CsK2YbP2O8 (P-3m1): calculated and measured properties

Lattice constant c
- calculated, DFT (r2SCAN): 7.921 Å
- calculated, DFT (PBEsol): 7.582 Å
- experiment: 7.998 Å (293 K, diffraction)

Volume
- calculated, DFT (r2SCAN): 15.55 Å³/atom
- experiment: 15.63 Å³/atom (293 K, diffraction)

Lattice constant a
- calculated, DFT (PBEsol): 5.74 Å
- calculated, DFT (r2SCAN): 5.605 Å
- experiment: 5.62 Å (293 K, diffraction)